Computed values

With PBEsol+D3(BJ), we obtain for cubic silicon tetrabromide [I-43m] (at 2 GPa) a calculated electronic band gap of 3.8 eV.
Calculations on orthorhombic In5Al3PSb7 [Pmm2] with r²SCAN yield a cell volume per atom of 32 A^3/atom.
Calculations on monoclinic Ni4AuIn [C2/m] with MACE-MPA-0 (machine-learned potential) yield a lowest optical phonon frequency at Γ (imaginary shown as negative) of 82.77 1/cm.
Calculations on rhombohedral Hf4AuCu2Ga [R-3m] with HSE yield a density of states within about 0.2 eV of the Fermi energy of 0.615 states/eV per atom, a GH of 40.82 GPa, a Young's modulus (Voigt–Reuss–Hill average) of 111.3 GPa, an elastic tensor component C11 of 202.3 GPa, an elastic tensor component C12 of 113.9 GPa and an elastic tensor component C13 of 93.77 GPa.
Calculations on tetragonal HgMn6S7 [I-4m2] with r²SCAN yield an E_form of -0.9 eV per atom.
Calculations on Cs2KAg3O6 [C2/m] with MACE-MPA-0 (machine-learned potential) (remark: without LO-TO splitting) yield a highest Γ-point phonon frequency of 471 1/cm.
Calculations on W2CoAg [Pmm2] (at 4 GPa) with LDA yield a density of states within about 0.2 eV of the Fermi energy of 0.822 states/eV per atom and an avg. Fermi velocity vF of 3.270 10⁵ m/s.
With HSE, we obtain for trigonal Sb2B2P3As [P3m1] a density of states within about 0.2 eV of the Fermi energy of 0.199 states/eV per atom.
Calculations on orthorhombic MoIr2Co [Cmcm] with r²SCAN yield a density of states within about 0.2 eV of the Fermi energy of 0.831 states/eV per atom.
With r²SCAN, we obtain for cubic LuFeZn4 [F-43m] a density of states within about 0.2 eV of the Fermi energy of 0.393 states/eV per atom, a spin polarization near the Fermi level of -60.41 % and a maximum atom-resolved spin moment of 2.354 μ_B.
With r²SCAN, we obtain for Ge7Si6C [R3m] (at 12 GPa) a ΔV/V0 of -10.28 %.
Calculations on triclinic C6H4BrNO2 [P1] (at 2 GPa) with GLLB-SC yield an effective mass of electrons of 3.92 m_0.
Calculations on monoclinic SnGe5SeTe5 [Cm] (+3% uniaxial strain along [001]) with r²SCAN (remark: doubtful: the cells may differ in a second way, such as a distortion that only some of them made, so their differences needn't come from the stated change) yield a calculated Eg (direct) of 0.645 eV.
Calculations on rhombohedral YNiAl4Sn2 [R-3m] with GGA-PBEsol yield a cell volume per atom of 21 A^3/atom.
With GGA-PBEsol, we obtain for L12 Fe3Ga (spins parallel) a total magnetic moment per atom of 1.7 μB/atom.
With GGA-PBEsol, we obtain for trigonal In2CN2O2 [P-3m1] (remark: without LO-TO splitting) a highest Γ-point phonon frequency of 2129 1/cm.
Calculations on monoclinic Rb2SrCaAsP [Pm] (-1.5% uniaxial strain along [100]) with r²SCAN+D3(BJ) yield an effective mass of electrons of 0.27 m_0.
With PET-OMat-S (machine-learned potential), we obtain for tetragonal VMo8 [I4/mmm] (+2.4% biaxial strain in the (001) plane) a cell volume per atom of 16 A^3/atom.
With GGA-PBEsol, we obtain for orthorhombic dicobalt carbide [Pnnm] (-1.6% uniaxial strain along [001]) a cell volume per atom of 9 A^3/atom. Experiment gives unstrained Co2C (Pnnm) a volume of 9.38 Å³/atom (diffraction).
Calculations on orthorhombic NiAgCu12Ge2 [Imm2] (-3.6% biaxial strain in the (001) plane) with r²SCAN yield a density of states within about 0.4 eV of the Fermi energy of 0.322 states/eV per atom and a mean biaxial stress (tension positive) of -8.957 GPa.
With HSE, we obtain for trigonal InSnGaF6 [P3] a calculated Eg (direct) of 4.153 eV.
Calculations on alpha-Y2Si2O7 [P-1] (+1% uniaxial strain along [001]) with GGA-PBEsol yield a total (electronic + ionic) dielectric constant of 14.
With B3LYP, we obtain for orthorhombic InGa3N4 [Pmm2] a calculated electronic band gap of 2.4 eV. As measured, In0.25Ga0.75N (alloy, wurtzite, P63mc) has a band gap of 2.71 eV (film, spectroscopic ellipsometry).
With PET-MAD-S 1.6+D3(BJ) (machine-learned potential), we obtain for monoclinic AlIn3Se4 [Cm] (P1 order with 0% unlike pairs) an E_form of -0.7 eV per atom.